* As2BePb (R3m, rhombohedral), -1.2% uniaxial strain along [11-20]: DFT-PBE c-axis lattice parameter 20.33 Å, volumetric mass density 6.342 g/cm3, average distance from each atom to its closest neighbor 2.425 Å, shortest Be–neighbor distance in the first coordination shell 2.315 Å, d_max from Be to its first coordination shell 2.369 Å, mean ε_trans 0.272 %
* AlBi2FeO6 (R3, rhombohedral), +1.6% biaxial strain in the (11-20) plane: DFT-PBE c-axis lattice parameter 14.10 Å, volumetric mass density 7.862 g/cm3, average distance from each atom to its closest neighbor 1.998 Å, shortest Fe–neighbor distance in the first coordination shell 1.957 Å, d_max from Fe to its first coordination shell 2.303 Å, (11-20) out-of-plane strain -0.964 %
* CoCu (P-6m2, hexagonal), +1.5% biaxial strain in the (10-10) plane: DFT-PBEsol c-axis lattice parameter 4.246 Å, volumetric mass density 9.106 g/cm3, average distance from each atom to its closest neighbor 2.448 Å, shortest Co–neighbor distance in the first coordination shell 2.448 Å, d_max from Co to its first coordination shell 2.564 Å, (10-10) out-of-plane strain -1.193 %
* Tl-2201 (Ba2CuO6Tl2) (I4/mmm, tetragonal), +3% biaxial strain in the (100) plane: DFT-PBE c-axis lattice parameter 24.52 Å, volumetric mass density 7.423 g/cm3, average distance from each atom to its closest neighbor 2.145 Å, shortest O–neighbor distance in the first coordination shell 1.913 Å, d_max from O to its first coordination shell 2.074 Å, (100) out-of-plane strain -1.983 %; vs expt.: unstrained Ba2CuO6Tl2 (I4/mmm): density = 8.06 g/cm³; unstrained Ba2CuO6Tl2 (tetragonal Tl-2201, I4/mmm): a = 3.86, c = 23.223 Å (single crystal, annealed in Ar, quenched from 813 K, Tc 65 K, single-crystal X-ray diffraction)
* shandite-type Ni3S2Tl2, +1.5% biaxial strain in the (10-10) plane: DFT-PBEsol c-axis lattice parameter 13.91 Å, volumetric mass density 9.138 g/cm3, average distance from each atom to its closest neighbor 2.319 Å, shortest Tl–neighbor distance in the first coordination shell 2.690 Å, d_max from Tl to its first coordination shell 2.807 Å, (10-10) out-of-plane strain -1.444 %
* CoFePt (I4mm, tetragonal): DFT-PBE (remark: doubtful) c-axis lattice parameter 10.14 Å
* chalcopyrite AgAlTe2, -1.5% uniaxial strain along [100]: DFT (LDA) c-axis lattice parameter 12.12 Å, volumetric mass density 5.607 g/cm3, average distance from each atom to its closest neighbor 2.634 Å, shortest Ag–neighbor distance in the first coordination shell 2.706 Å, d_max from Ag to its first coordination shell 2.707 Å, mean ε_trans 0.609 %; vs expt.: unstrained AgAlTe2 (chalcopyrite, I-42d): a = 6.309, c = 11.85 Å (298 K)
* Co3NiAl4 (R3), -1.5% uniaxial strain along [11-20]: DFT-PBE c-axis lattice parameter 7.991 Å, volumetric mass density 5.883 g/cm3, average distance from each atom to its closest neighbor 2.389 Å, shortest Co–neighbor distance in the first coordination shell 2.372 Å, d_max from Co to its first coordination shell 2.896 Å, mean ε_trans 0.493 %
* ErNi2Si2 (I4/mmm, tetragonal), +3% biaxial strain in the (100) plane: DFT-PBEsol c-axis lattice parameter 9.809 Å, volumetric mass density 7.575 g/cm3, average distance from each atom to its closest neighbor 2.422 Å, shortest Ni–neighbor distance in the first coordination shell 2.271 Å, d_max from Ni to its first coordination shell 2.326 Å, (100) out-of-plane strain -2.745 %; vs expt.: unstrained ErNi2Si2 (I4/mmm): a = 3.943, c = 9.543 Å (295 K, diffraction)
* GeSi (P3m1, trigonal), -1% biaxial strain in the (10-10) plane: DFT-PBEsol c-axis lattice parameter 9.521 Å, volumetric mass density 3.955 g/cm3, average distance from each atom to its closest neighbor 2.375 Å, shortest Si–neighbor distance in the first coordination shell 2.339 Å, d_max from Si to its first coordination shell 2.403 Å, (10-10) out-of-plane strain 0.540 %
* Cl3Zr (P63/mcm, hexagonal), -3.6% biaxial strain in the (10-10) plane: PBE+D3(BJ) c-axis lattice parameter 5.782 Å, volumetric mass density 3.359 g/cm3, average distance from each atom to its closest neighbor 2.525 Å, shortest Zr–neighbor distance in the first coordination shell 2.519 Å, d_max from Zr to its first coordination shell 2.530 Å, (10-10) out-of-plane strain 1.985 %; vs expt.: unstrained Cl3Zr (P63/mcm): a = 6.384, c = 6.134 Å (powder, Guinier X-ray diffraction); unstrained Cl3Zr (phase not stated): density = 3 g/cm³ (291 K)
* AlGa3P3Sb (P3m1, trigonal), -1.5% biaxial strain in the (10-10) plane: DFT-PBEsol c-axis lattice parameter 12.91 Å, volumetric mass density 4.301 g/cm3, average distance from each atom to its closest neighbor 2.374 Å, shortest Sb–neighbor distance in the first coordination shell 2.540 Å, d_max from Sb to its first coordination shell 2.602 Å, (10-10) out-of-plane strain 1.066 %
* Li6PAs (P-6m2), +4.5% biaxial strain in the (10-10) plane: DFT-PBE c-axis lattice parameter 8.048 Å, volumetric mass density 1.827 g/cm3, average distance from each atom to its closest neighbor 2.561 Å, shortest As–neighbor distance in the first coordination shell 2.490 Å, d_max from As to its first coordination shell 2.931 Å, (10-10) out-of-plane strain -1.106 %
* CuZr (Cm, monoclinic), +2% biaxial strain in the (010) plane: DFT-PBEsol (remark: doubtful) c-axis lattice parameter 5.492 Å, shortest Zr–neighbor distance in the first coordination shell 2.700 Å, d_max from Zr to its first coordination shell 3.374 Å
* kesterite Cu2GeSe4Zn, -1% uniaxial strain along [110]: DFT-PBEsol c-axis lattice parameter 11.14 Å, volumetric mass density 5.633 g/cm3, average distance from each atom to its closest neighbor 2.388 Å, shortest Zn–neighbor distance in the first coordination shell 2.434 Å, d_max from Zn to its first coordination shell 2.437 Å, mean ε_trans 0.309 %; vs expt.: unstrained Cu2GeSe4Zn (I-4): a = 5.609, c = 11.043 Å (295 K, neutron powder Rietveld refinement); unstrained Cu2GeSe4Zn (tetragonal stannite, I-42m): density = 5.5 g/cm³ (observed)
* HfN2Ti (P4/mmm, tetragonal), +0.5% biaxial strain in the (100) plane: DFT-PBEsol c-axis lattice parameter 4.389 Å, volumetric mass density 10.03 g/cm3, average distance from each atom to its closest neighbor 2.191 Å, shortest Ti–neighbor distance in the first coordination shell 2.191 Å, d_max from Ti to its first coordination shell 2.195 Å, (100) out-of-plane strain -0.302 %
* CoNiSi4 (R-3m, rhombohedral), -2.4% biaxial strain in the (11-20) plane: DFT-PBE c-axis lattice parameter 36.50 Å, volumetric mass density 5.045 g/cm3, average distance from each atom to its closest neighbor 2.264 Å, shortest Si–neighbor distance in the first coordination shell 2.229 Å, d_max from Si to its first coordination shell 2.685 Å, (11-20) out-of-plane strain 1.824 %
* Pb2STe (P4/mmm, tetragonal): DFT-PBE (remark: doubtful) c-axis lattice parameter 7.810 Å
* Ba2CaWO6 (I4/m), +1.2% biaxial strain in the (110) plane: DFT-PBEsol c-axis lattice parameter 8.531 Å, volumetric mass density 6.649 g/cm3, average distance from each atom to its closest neighbor 2.134 Å, shortest O–neighbor distance in the first coordination shell 1.925 Å, d_max from O to its first coordination shell 1.945 Å, (110) out-of-plane strain -0.722 %; vs expt.: unstrained Ba2CaWO6 (I4/m): a = 5.93, c = 8.397 Å (diffraction)
* Ge3Mn4Si (R3, rhombohedral), -1.5% biaxial strain in the (11-20) plane: DFT-PBE c-axis lattice parameter 7.969 Å, volumetric mass density 7.554 g/cm3, average distance from each atom to its closest neighbor 2.379 Å, shortest Ge–neighbor distance in the first coordination shell 2.383 Å, d_max from Ge to its first coordination shell 2.961 Å, (11-20) out-of-plane strain 1.109 %
* α-GaLiO2 (R-3m, rhombohedral), +2.4% uniaxial strain along [11-20]: DFT-PBEsol c-axis lattice parameter 14.39 Å, volumetric mass density 5.027 g/cm3, average distance from each atom to its closest neighbor 2.016 Å, shortest O–neighbor distance in the first coordination shell 1.985 Å, d_max from O to its first coordination shell 2.171 Å, mean ε_trans -0.517 %; vs expt.: unstrained GaLiO2 (R-3m): a = 2.911, c = 14.466 Å (powder); unstrained GaLiO2 (orthorhombic, point group mm2, Pna21): density = 4.187 g/cm³ (single crystal)
* CuO4Pr2 (I4/mmm, tetragonal), -2% uniaxial strain along [100]: DFT-PBEsol c-axis lattice parameter 11.75 Å, volumetric mass density 7.638 g/cm3, average distance from each atom to its closest neighbor 2.141 Å, shortest Pr–neighbor distance in the first coordination shell 2.295 Å, d_max from Pr to its first coordination shell 2.608 Å, mean ε_trans 0.723 %; vs expt.: unstrained CuO4Pr2 (tetragonal, I4/mmm): a = 3.95, c = 12.17 Å
* AuCl3In2 (P-3m1, trigonal): DFT-PBEsol (remark: doubtful) c-axis lattice parameter 10.24 Å
* HLi4N (I41/a, tetragonal), -1% biaxial strain in the (100) plane: DFT-PBEsol c-axis lattice parameter 9.714 Å, volumetric mass density 1.257 g/cm3, average distance from each atom to its closest neighbor 1.939 Å, shortest Li–neighbor distance in the first coordination shell 1.915 Å, d_max from Li to its first coordination shell 2.175 Å; vs expt.: unstrained HLi4N (I41/a): a = 4.877, c = 9.877 Å (293 K, diffraction)
* BaO6SrTa2 (P4/mmm, tetragonal), -1.6% uniaxial strain along [100]: DFT-PBEsol c-axis lattice parameter 8.133 Å, volumetric mass density 8.591 g/cm3, average distance from each atom to its closest neighbor 2.177 Å, shortest Ta–neighbor distance in the first coordination shell 1.994 Å, d_max from Ta to its first coordination shell 2.060 Å, mean ε_trans 0.386 %
* Na4Cl3Br (I4/mmm), +1.5% biaxial strain in the (100) plane: DFT-PBE c-axis lattice parameter 11.71 Å, volumetric mass density 2.343 g/cm3, average distance from each atom to its closest neighbor 2.857 Å, shortest Cl–neighbor distance in the first coordination shell 2.835 Å, d_max from Cl to its first coordination shell 2.936 Å, (100) out-of-plane strain -0.720 %
* WMoO6 (P4mm): DFT-PBE (remark: doubtful) c-axis lattice parameter 4.107 Å
* γ-CuTi-type AgZr, -0.5% biaxial strain in the (100) plane: DFT (r2SCAN) c-axis lattice parameter 6.569 Å, volumetric mass density 8.298 g/cm3, average distance from each atom to its closest neighbor 2.905 Å, shortest Zr–neighbor distance in the first coordination shell 2.934 Å, d_max from Zr to its first coordination shell 3.502 Å, (100) out-of-plane strain 0.593 %; vs expt.: unstrained AgZr (B11, P4/nmm): a = 3.471, c = 6.603 Å
* Y2AuAlTe5 (P3m1), +0.8% biaxial strain in the (10-10) plane: rev-vdW-DF2 c-axis lattice parameter 17.23 Å, volumetric mass density 6.398 g/cm3, average distance from each atom to its closest neighbor 2.895 Å, shortest Y–neighbor distance in the first coordination shell 2.948 Å, d_max from Y to its first coordination shell 3.234 Å, (10-10) out-of-plane strain -0.592 %
* CNNb2 (R-3m, rhombohedral), +1% biaxial strain in the (10-10) plane: DFT-PBEsol c-axis lattice parameter 15.48 Å, volumetric mass density 8.017 g/cm3, average distance from each atom to its closest neighbor 2.188 Å, shortest C–neighbor distance in the first coordination shell 2.161 Å, d_max from C to its first coordination shell 2.172 Å, (10-10) out-of-plane strain -0.684 %
* tetragonal BaO3Ti (P4mm, tetragonal), +2% uniaxial strain along [100]: DFT (r2SCAN) c-axis lattice parameter 4.072 Å, volumetric mass density 5.935 g/cm3, average distance from each atom to its closest neighbor 2.091 Å, d_max from O to its first coordination shell 2.031 Å, mean ε_trans -0.689 %; vs expt.: unstrained BaO3Ti (P4mm): density = 6.02 g/cm³ (300 K); unstrained BaO3Ti (tetragonal perovskite, P4mm): a = 3.992, c = 4.032 Å
* Al2NbNi9 (P4/mmm, tetragonal), -0.75% uniaxial strain along [100]: DFT-PBEsol c-axis lattice parameter 10.59 Å, volumetric mass density 8.353 g/cm3, average distance from each atom to its closest neighbor 2.485 Å, shortest Nb–neighbor distance in the first coordination shell 2.517 Å, d_max from Nb to its first coordination shell 2.545 Å, mean ε_trans 0.276 %